Computed values

| Compound | Space group | System | measured | Theory | Theoretical VBM–CBM gap [eV] |
|---|---|---|---|---|---|
| TlInCl₃ | R3, #146 | -0.75% biaxial strain parallel to (0001) | - | DD-r²SCANH | 3.55 |
| ordered CuAlSe₀.₅S₀.₅Te | C2, #5 | - | - | PBE0 | 2.52 |
| ordered W₀.₂Mo₀.₈C | P6̄m2, #187 | - | - | AM05 | 0.00 |
| InAl₂N₃ | P3m1, #156 | uniaxial [0001] strain of +3%, laterally clamped | - | DD-RSH-CAM | 2.27 |
| PbSbO₂I | I4mm, #107 | - | PbSbO2I (alloy, I4/mmm): band gap = 2.48 eV (UV/Vis diffuse reflectance) | WC | 1.27 |
| ordered In₀.₅Ga₀.₅S₀.₇₅Se₀.₂₅ | R3m, #160 | -1% biaxial strain parallel to (0001) | - | HSE06+D3(BJ) | 1.81 |
| Fe₂Ga₃ | P3̄m1, #164 | - | - | HSE06 | 0.00 |
| CoAgSn4 | P4/mmm | - | - | PBEsol+DMFT | 0.00 |
| YGaSe₂ | R3̄m, #166 | - | - | HSE06 | 1.14 |
| zinc-blende ZnS | F-43m | -2% uniaxial strain along [001] | unstrained ZnS (sphalerite, F-43m): band gap = 3.6 eV | HSE06 | 3.34 |
| SnPtS₂Se₂ | P2/m, #10 | - | - | r²SCAN+D3(BJ) | 0.93 |
| HfSeTe | P3m1, #156 | pressure: 1.5 GPa | - | MS2 | 0.00 |